Simulation summary

HSE06 gives BaS<sub>2</sub> (space group Immm) a V/N of 30 Å^3/atom. Measurements on BaS2 (C2/c) find a volume of 29.04 Å³/atom (diffraction). r²SCAN predicts that MgTe (space group Fm-3m) has a V/N of 26 Å^3/atom. Measurements on MgTe (P63mc) find a volume of 33.00 Å³/atom (diffraction). HSEsol gives Ta<sub>2</sub>Nb<sub>2</sub>AsSb<sub>3</sub> (space group Pmm2) a V/N of 20 Å^3/atom. optPBE-vdW predicts that rock-salt GaTe (space group Fm-3m) ((001) in-plane biaxial strain of +0.75%) has a V/N of 27 Å^3/atom. As measured, unstrained GaTe (C2/m) has a volume of 29.94 Å³/atom (diffraction). r²SCAN+D3(BJ) gives Sn2TeS6 (space group P-31m) a V/N of 24 Å^3/atom. r²SCAN predicts that Ga<sub>2</sub>FeAsS<sub>3</sub> (space group Cm) (remark: not the ground state) has a V/N of 23 Å^3/atom. LDA predicts that MgSc<sub>2</sub>SiO<sub>6</sub> (space group R3) has a V/N of 10 Å^3/atom. HSE06+D3(BJ) predicts that ZrSnPtS<sub>6</sub> (space group P3m1) has a V/N of 20 Å^3/atom. HSE03 gives Ga<sub>3</sub>In<sub>2</sub>As<sub>4</sub>Sb (space group Cm) a V/N of 26 Å^3/atom. PBEsol predicts that BaAl<sub>2</sub>O<sub>4</sub> (space group Ama2) has a V/N of 15 Å^3/atom. Measurements on BaAl2O4 (P6322) find a volume of 14.88 Å³/atom (diffraction). PET-OMAD-S (machine-learned potential) gives W<sub>2</sub>NbSi<sub>6</sub> (space group Fmmm) a V/N of 14 Å^3/atom. PBEsol predicts that LaRh2Cu4 (space group I4/mmm) has a V/N of 15 Å^3/atom. HSE06+D3(BJ) gives CrIrS (space group Cmcm) a V/N of 15 Å^3/atom. SevenNet-0 (machine-learned potential) predicts that PrFeSi (space group P4/nmm) has a V/N of 20 Å^3/atom. r²SCAN gives rhombohedral BiAlO<sub>3</sub> (space group R3c) a V/N of 11 Å^3/atom. r²SCAN-L gives NiAuAgIn (space group I-4m2) a V/N of 17 Å^3/atom.